Calculated properties

Formula  Symmetry  System  experimental value  Functional  Remark  Result
InGa3Al2N6  Pmm2  O substituting for N (site 4 of 4), 8.33% O  -  DFT (PBEsol)  -  theoretical widest gap near the Fermi level 0.917 eV; theoretical gap between filled and empty levels 0.000 eV
Ru4Ir  R-3m, rhombohedral  neutral nitrogen interstitial (N_i), calculated in a cell of 35 atoms  -  hybrid DFT (HSE06)  -  density of states within about 0.4 eV of the Fermi level 0.736 states/eV per atom
B-Ta2O5  C2/c, monoclinic  gold on the tantalum site (Au_Ta), 1 out of 12  -  DFT (r2SCAN)  doubtful  substitution energy 12.48 eV
Sc2Zr2O7  C2/m, monoclinic  (010) surface plane, 13.3 Å thin film  -  hybrid DFT (HSE06)  -  theoretical smallest direct gap 5.538 eV
Zn4Te3S  P-43m  -  -  r2SCAN+rVV10  -  volume 25.8 Å³/atom
BaSrTi2O6  R3m, rhombohedral  -  -  hybrid DFT (HSE06)  -  elastic constant C11 282.0 GPa; elastic constant C12 81.57 GPa; elastic constant C13 39.82 GPa; elastic constant C33 247.4 GPa; elastic constant C44 39.88 GPa; energy of mixing from BaTiO3 and SrTiO3 in the R3m structure 8.867 meV/atom
Ta3Sn  Pm-3n, cubic  cadmium on the tin site (Cd_Sn), 1 out of 8  -  MS0  doubtful: it includes the strain energy of another functional's geometry  substitution energy 1.63 eV
KAlS2  C2  neutral S vacancy (4-fold site), 32-atom cell, from the pure elements  -  DFT (PBEsol)  -  defect formation energy 3.42 eV
CsAuF6  R-3  -  -  WC  -  theoretical band gap 2.47 eV
Zr3Co2PtAl3  P-62m, hexagonal  rhodium on the cobalt site (Rh_Co), 1 out of 6  -  hybrid DFT (HSE06)  doubtful: it relaxed to a cell whose proportions differ from the given one's by over 8%  substitution energy -1.87 eV
GeSiC3  Cm, monoclinic  boron on the carbon site (B_C) (site 6 of 6), 1 out of 18  -  DFT (PBEsol)  -  substitution energy -2.23 eV
Cd2Zn4SSe5  Cm, monoclinic  mercury on the zinc site (Hg_Zn) (site 4 of 4), 1 out of 12  -  TPSSh  -  theoretical widest gap near the Fermi level 1.629 eV; theoretical gap between filled and empty levels 1.629 eV
BaAu2SnS4  I222, orthorhombic  (010) surface plane, 7.7 Å thin film  -  r2SCAN+SOC  -  electron affinity 4.05 eV
Zr2TiGeO8  Imm2  -  -  SevenNet-0 (machine-learned potential)  -  energy of formation -2.80 eV/atom
ScHfAu4  P4/mmm, tetragonal  -  -  DFT (r2SCAN)  -  volume 18.3 Å³/atom
AuFeF6  P-1, triclinic  -  -  PBEsol+DMFT  -  largest lasting moment of a d shell in the paramagnet 4.756 μB; largest instantaneous moment of a d shell 4.780 μB
ilmenite-type ZnSnO3  R-3  V substituting for Zn, 25% V  undoped ZnSnO3 (R-3): band gap = 3.7 eV (powder, optical absorption)  DD-RSH-CAM  doubtful: the step to a band edge, which was taken from another method's bands, may not hold here  theoretical widest gap near the Fermi level 2.958 eV
CdPt2Ga  Fmmm, orthorhombic  -  -  DFT (r2SCAN)  -  density of states within about 0.4 eV of the Fermi level 0.279 states/eV per atom
In5GaAs5Sb  Cm, monoclinic  neutral arsenic vacancy (V_As) (site 5 of 5), relative to the pure elements, supercell of 36 atoms  -  DFT (PBEsol)  doubtful  defect formation energy 2.25 eV
Zr2TiSn  P4/mmm  neutral Ti vacancy, 32-atom cell  -  DFT (r2SCAN)  -  density of states within about 0.4 eV of the Fermi level 1.172 states/eV per atom
Ca2Ir4Ga3Sn  P-4m2, tetragonal  -  -  DFT (LDA)  -  density of states within about 0.4 eV of the Fermi level 0.417 states/eV per atom
NaYTl2Cl6  R-3  -  -  PET-OMat-S (machine-learned potential)  -  elastic constant C44 5.33 GPa; Poisson's ratio (Hill average) 0.340; longitudinal speed of sound in a polycrystal 2.408 km/s; transverse speed of sound in a polycrystal 1.184 km/s; elastic Debye temperature 126.3 K
TaW3N4  Pmm2, orthorhombic  neutral hydrogen interstitial (H_i), relative to the pure elements, supercell of 32 atoms  -  DFT (r2SCAN)  -  defect formation energy 1.67 eV
Ca9Sn3O2  P-3m1  Mg substituting for Ca (14-fold site), 1 in 18  -  DFT (PBEsol)  -  theoretical gap between filled and empty levels 0.000 eV